Computed values

* BaScAgS2Se(110) surface (Cmcm), film thickness 7.7 Å: DFT-HSE06 calculated direct band gap 2.899 eV
* CsIrS2 (P63/mmc), (11-20) surface, 7.5 Å film: DFT-PBEsol calculated direct band gap 0.648 eV
* CdAt2 (R-3m), sheet, 2 layers: r2SCAN+D3(BJ) calculated direct band gap 2.204 eV
* thallium indium iodide Tl3In2I5 (C2/m), (100) facet, film thickness 14.0 Å: DFT-HSE06 (remark: doubtful: the cells may differ in a second way, such as a distortion that only some of them made, so their differences needn't come from the stated change) calculated direct band gap 2.794 eV
* ordered In0.6Ga0.4P(010) surface (Imm2), film thickness 10.1 Å: HSEsol calculated direct band gap 1.817 eV
* scheelite-type CaMoO4 (I41/a), (101) surface, 14.2 Å film: DFT-r2SCAN calculated direct band gap 3.949 eV [experimental value: bulk CaMoO4 (tetragonal scheelite, I41/a): band gap = 3.79 eV (powder, UV-vis diffuse reflectance)]
* Ga4AlPSb4 (R3m), (11-20) surface, 4.2 Å film: DFT-HSE06 calculated direct band gap 2.068 eV
* Hf2N2O (C2/m): DFT-r2SCAN calculated direct band gap 2.694 eV
* Sb2OSSe (C2/m), sheet, 1 layer: HISS+SOC calculated direct band gap 2.768 eV
* SrSiV2O8 (P-3): DFT-HSE06 calculated direct band gap 4.666 eV
* potassium yttrium oxide KYO2 (P63/mmc), (11-20) facet, film thickness 6.9 Å: DFT-HSE06 calculated direct band gap 3.151 eV
* Pb5Se4Te (I4/mmm), (001) surface, 15.4 Å film: DFT-HSE06 calculated direct band gap 0.796 eV
* GeBi2Se4 (R-3m): HSE12 calculated direct band gap 1.019 eV
* Rb2LiRhH6 (P-3m1), (11-20) surface, 5.9 Å film: DFT-HSE06 calculated direct band gap 3.810 eV
* ordered Mg0.2Cd0.2Zn0.6Te (Imm2): WC calculated direct band gap 1.212 eV
* Sr2Sb2Te(101) surface (I4/mmm), film thickness 16.6 Å: DFT-r2SCAN (remark: doubtful: the gap is so narrow that the bands may be crossed or inverted) calculated direct band gap 0.076 eV